(H$_{3}$O)NO$_{3}$ (space group R3) by optB86b-vdW -> cell volume per atom 9 Å3/atom; vs experiment: (H3O)NO3 (Pna21): volume = 9.20 Å³/atom (diffraction)
PbICl (space group Pnma) by r2SCAN+rVV10 -> cell volume per atom 30 Å3/atom